DFT results

At the GGA-PBEsol level, cubic Pb₂FeNbO₆ (No. 225) (remark: not the ground state) shows an average volume per atom of 12.6 Å^3/atom.
At the MACE-MPA-0 (machine-learned potential) level, tetragonal Hf₄CN (No. 119) shows a polycrystalline shear modulus in the Voigt-Reuss-Hill approximation of 90.71 GPa, a Hill Young's modulus EH of 231.1 GPa, a single-crystal elastic constant C11 of 321.9 GPa, a single-crystal elastic constant C12 of 117.0 GPa, a single-crystal elastic constant C13 of 114.5 GPa and a single-crystal elastic constant C33 of 221.5 GPa.
At the optB86b-vdW level, trigonal Sr₃Nb₂TiO₉ (No. 164) shows a computed band gap of 0.00 eV.
According to GGA-PBEsol, orthorhombic Ce₂GaAl₄Si (No. 38) has a softest optical mode frequency at q = 0 (negative if unstable) of 107.3 1/cm.
At the GGA-PBEsol level, tetragonal Ba₃Sc₂Cu₂O₅S₂ (No. 139) ((110)-plane biaxial strain: -0.5%) shows an effective mass of electrons of 0.46 m_e.
Experiment gives BaS (Fm-3m) at ambient pressure a volume of 32.58 Å³/atom (diffraction). According to GGA-PBEsol, BaS (Pm-3m) (at 3 GPa) has an average volume per atom of 25.6 Å^3/atom.
According to BEEF-vdW, β-WB (Cmcm) has a mean density of states in a window of roughly ±0.2 eV centred on EF of 0.414 states/eV per atom and an avg. Fermi velocity vF of 6.356 10⁵ m/s.
According to r²SCAN, orthorhombic Nb₁₁Ru (No. 71) (-1.5% [010] uniaxial strain) has a distance from niobium to the furthest atom in its first coordination sphere of 3.349 angstrom and a mean ε_trans of 0.499 %.
According to HSE, hexagonal RbKNaAs (No. 186) has a computed band gap of 0.70 eV.
At the r²SCAN level, BaCaAl4O8 (Pm) (-0.75% biaxial strain in the (100) plane) shows a median photon energy hν for optical transitions of 12.44 eV, a strain energy per atom of 1.281 meV/atom and an average of the two in-plane principal stresses (tension taken as positive) of -2.142 GPa.
According to vdW-DF-cx, α-Ti₃AlC₂ has a mean density of states in a window of roughly ±0.4 eV centred on EF of 0.323 states/eV per atom.
At the r²SCAN level, alpha-NbO2 (I41/a) (-0.5% biaxial strain in the (001) plane) shows a softest optical mode frequency at q = 0 (negative if unstable) of 71.04 1/cm.
At the GGA-PBEsol level, monoclinic In₄Ga₄SeSTe₆ (No. 6) shows a mean density of states in a window of roughly ±0.4 eV centred on EF of 0.394 states/eV per atom.
Experiment gives KTaO3 (Pm-3m) an electron mass of 0.5 m_e (density-of-states, degenerate n-type, Schottky barrier tunnelling). At the GGA-PBEsol level, cubic KTaO₃ ((110)-plane biaxial strain: -1%) shows an effective mass of electrons of 0.38 m_e.
At the GGA-PBEsol level, hexagonal ZnAl₂B₆ (No. 191) (with the lattice vectors of MgAl₂B₆) shows a mean density of states in a window of roughly ±0.2 eV centred on EF of 0.105 states/eV per atom.
According to PET-OMat-S (machine-learned potential), rhombohedral TiMoRuCo₃ (No. 160) has a softest optical mode frequency at q = 0 (negative if unstable) of -81.01 1/cm.
At the GGA-PBEsol level, tetragonal Ba₂ZrSnO₆ (No. 123) shows a total (electronic + ionic) dielectric constant of 34.0.
In experiments on YCo3 (R-3m), the ordered moment is 0.4 μB (single crystal, for Co, polarised neutron diffraction). According to LDA, rhombohedral YCo₃ (No. 166) has a mean density of states in a window of roughly ±0.4 eV centred on EF of 1.460 states/eV per atom, a spin polarisation near the Fermi level of -48.00 % and a maximum site-projected spin moment of 1.344 μ_B.
According to HISS, rhombohedral Ba₂NiAl (No. 160) has an average volume per atom of 37.6 Å^3/atom.
At the r2SCAN+D3(BJ) level, monoclinic Ta₄Se₃S₅ (No. 8) (Cm ordering, 50% unlike pairs) shows a formation enthalpy of -1.13 eV atom⁻¹.
At the r²SCAN level, orthorhombic Sb₄N₆O (No. 58) shows a computed band gap of 1.49 eV.
At the HSE level, Ru3CoCu6Al2 (Cm) (+3% uniaxial strain along [010]) shows a mean density of states in a window of roughly ±0.4 eV centred on EF of 0.354 states/eV per atom, a spin polarisation near the Fermi level of -13.50 % and a maximum site-projected spin moment of 2.219 μ_B.
At the LDA (VWN) level, cubic AgMnF₃ (No. 221) shows a mean density of states in a window of roughly ±0.2 eV centred on EF of 0.212 states/eV per atom, a spin polarisation near the Fermi level of 70.21 % and a maximum site-projected spin moment of 4.133 μ_B.
Experimentally, unstrained AgAlS2 (I-42d) has a band gap of 3.13 eV (single crystal, room-temperature gap). At the DD-RSH-CAM level, trigonal AgAlS₂ (No. 156) (+3% [11̄00]/[0001] shear strain) shows a computed band gap of 2.98 eV.